DFT results

We ran PET-OMat-S+D3(BJ) (machine-learned potential) on ordered Cd0.75Zn0.25Se0.5S0.5 in Pmm2 and found that its volume is 25.3 Å³ per atom.
When ordered ScTa0.5Nb0.5O4 in P2 is calculated with MACE-MPA-0 (machine-learned potential), the volume is 12.0 Å³ per atom.
When BiRb2AsO6 in Fm-3m is calculated with MACE-MPA-0 (machine-learned potential), the volume is 15.3 Å³ per atom.
We ran PBEsol+D3(BJ) on AlNaCs2H6 in Fm-3m and found that its volume is 14.4 Å³ per atom.
When VTaO5 in P2_1/m is calculated with PBEsol, the volume is 12.7 Å³ per atom. In the lab, VTaO5 (Pnma) shows a volume of 16.19 Å³/atom (diffraction).
When AlIn2GaAs3P in Cm is calculated with LDA, the volume is 24.1 Å³ per atom.
We ran PBE on ordered AlTe0.25Se0.25S0.5 in Pm and found that its volume is 27.1 Å³ per atom.
We ran MACE-MPA-0+D3(BJ) (machine-learned potential) on ilmenite-type lithium tantalate and found that its volume is 11.2 Å³ per atom. When LiTaO3 (R3c) is measured, the volume is 10.57 Å³/atom (293 K, diffraction).